DFT results

Calculations on GaBNSb [No. 160] (at 3 GPa) with DFT (PBEsol) yield an a-axis length of 3.433 angstrom, a c of 17.20 angstrom, a volumetric mass density of 6.137 g cm⁻³, a mean nearest-neighbour (NN) spacing of 1.838 angstrom, a min. N–1NN distance of 1.538 angstrom and a d_max from N to its first coordination shell of 1.538 angstrom.
Calculations on Co3Ni [No. 194] with DFT (PBEsol) yield a ΔHf of 0.0 eV/atom.
Calculations on Ti4CN3 [No. 123] (+1% uniaxial strain along [001]) with PET-OMAD-S (machine-learned potential) yield a volume of 9 Å³ per atom.
With PBE+U, we obtain for Sr2MnCu2O5 [Cmmm] a ΔHf of -2.0 eV/atom.
With DFT (PBE), we obtain for Ga2Al4AsPSb4 [No. 156] (-2.4% biaxial strain in the (0001) plane) an a-axis length of 4.156 angstrom, a c of 21.14 angstrom, a volumetric mass density of 4.412 g cm⁻³, a mean nearest-neighbour (NN) spacing of 2.535 angstrom, a min. As–1NN distance of 2.489 angstrom and a d_max from As to its first coordination shell of 2.520 angstrom.
With DFT (PBEsol), we obtain for CrFeIr4Ge2 [No. 166] a ΔHf of 0.0 eV/atom.
Calculations on NiGeS2 [No. 164] with DFT (PBEsol) yield a volume of 15 Å³ per atom.
With MACE-MPA-0+D3(BJ) (machine-learned potential), we obtain for SiSn [Imm2] (-1.2% biaxial strain in the (001) plane) an E(ε) − E(0) of 1.738 meV per atom and a ⟨σ∥⟩ (tension positive) of -0.874 GPa.
With vdW-DF, we obtain for LaAgCu [P-6m2] a density of states within about 0.2 eV of the Fermi energy of 0.754 states/eV per atom and an average electron speed at the Fermi level of 4.642 10⁵ m/s.
With PET-MAD-S 1.6 (machine-learned potential), we obtain for MgHgS2 [R3m] (+3% biaxial strain in the (0001) plane, other dimensions held) an E(ε) − E(0) of 16.96 meV per atom and a ⟨σ∥⟩ (tension positive) of 3.504 GPa.
As measured, MgZnO2 (alloy, P63mc) has a band gap of 4.5 eV (film). With HSE06@PBE, we obtain for MgZnO2 [P3m1] (+1.5% biaxial strain in the (0001) plane, other dimensions held) a calculated lowest direct band-gap energy E_dir of 3.365 eV.
With DFT-LDA, we obtain for NbMoN2 [No. 164] a density of states within about 0.2 eV of the Fermi energy of 0.401 states/eV per atom and an average electron speed at the Fermi level of 5.876 10⁵ m/s.
With DFT (PBE), we obtain for ordered Sc0.625In0.375N [No. 25] (+2.4% uniaxial strain along [010], other dimensions held) an electron effective mass m* of 0.33 m₀.
Calculations on AuGaAl [No. 216] with DFT (PBE) yield a single-crystal elastic constant C44 of 38.34 GPa, an isotropic Poisson ratio (VRH) of 0.362, a longitudinal sound velocity vl (polycrystalline) of 3.843 km/s, a vt (polycrystal) of 1.786 km/s and a Debye temperature derived from elastic moduli of 224.9 K.
With DFT (PBEsol), we obtain for HfZrGe2O8 [No. 25] (at 7.5 GPa) an a-axis length of 3.358 angstrom, a b lattice parameter of 3.427 angstrom, a c of 10.45 angstrom, a volumetric mass density of 7.497 g cm⁻³, a mean nearest-neighbour (NN) spacing of 1.935 angstrom and a Ge-site bond length averaged over the 4 nearest neighbours of 1.897 angstrom.
Calculations on AgCuCoSn [F-43m] with rSCAN yield a density of states within about 0.2 eV of the Fermi energy of 0.298 states/eV per atom, an average electron speed at the Fermi level of 7.565 10⁵ m/s, a near-EF spin polarization of -17.16 % and a highest spin magnetic moment among all atomic sites of 1.524 Bohr magnetons.
Calculations on YScInN3 [No. 156] with DFT (PBE) (remark: doubtful: it includes the strain energy of another functional's geometry) yield a ΔHf of -1.1 eV/atom.
Calculations on stannite Cu2HgSiTe4 with r2SCAN meta-GGA yield a calculated lowest direct band-gap energy E_dir of 0.316 eV.
Calculations on Mo7CrN8 [Pmm2] (-1.2% biaxial strain in the (001) plane) with DFT (PBEsol) yield an a-axis length of 2.777 angstrom, a b lattice parameter of 11.07 angstrom, a c of 4.910 angstrom, a volumetric mass density of 9.190 g cm⁻³, a mean nearest-neighbour (NN) spacing of 2.102 angstrom and a min. Mo–1NN distance of 2.089 angstrom.
Calculations on Sr2AlBiO6 [No. 123] (on the lattice of Sr2ScBiO6) with DFT (PBEsol) (remark: doubtful) yield a density of states within about 0.2 eV of the Fermi energy of 0.156 states/eV per atom.
Calculations on NaLiVNbS6 [R3] with MACE-MPA-0 (machine-learned potential) yield a volume of 22 Å³ per atom.
Calculations on Hg2ZnS2Se [No. 156] with r2SCAN+rVV10 (remark: without LO-TO splitting) yield an ω_max(Γ) of 297 cm⁻¹.
Calculations on BaHgF2Cl2 [No. 166] with DFT (PBEsol) yield a volume of 25 Å³ per atom.
With r2SCAN meta-GGA, we obtain for PbSi3CGe3 [R3m] (at 1.5 GPa) a volume of 20 Å³ per atom.
With DFT (PBE), we obtain for Ca3Fe4Ge4 [No. 121] a highest spin magnetic moment among all atomic sites of 1.670 Bohr magnetons.
With PET-OMat-S (machine-learned potential), we obtain for ordered Ga0.5Al0.5Bi [No. 156] (-1.5% uniaxial strain along [0001]) an E(ε) − E(0) of 1.490 meV per atom and a uniaxial stress (tension positive) of -0.979 GPa.
Calculations on Sn2SSe [R-3m] with PW91 yield a ΔHf of -0.5 eV/atom.
Calculations on HfNbW2Si4 [No. 25] with DFT (PBE) yield a density of states within about 0.2 eV of the Fermi energy of 0.404 states/eV per atom.
Calculations on B3N2P [No. 8] (+1.2% uniaxial strain along [010]) with DFT (PBEsol) yield a volume of 8 Å³ per atom.
Calculations on titanium disulphide [No. 164] with DFT-LDA yield a density of states within about 0.2 eV of the Fermi energy of 0.210 states/eV per atom, an average electron speed at the Fermi level of 3.583 10⁵ m/s, a G_Hill of 38.87 GPa, a Young's modulus (Voigt–Reuss–Hill average) of 93.22 GPa and an isotropic Poisson ratio (VRH) of 0.199.
With DFT (PBEsol), we obtain for NdRh3C [No. 221] (-0.75% biaxial strain in the (001) plane) a volume of 14 Å³ per atom.
With DFT (PBEsol), we obtain for Mg4SSeTe2 [No. 156] a reciprocal of the direction-averaged inverse hole effective mass of 0.505 m₀.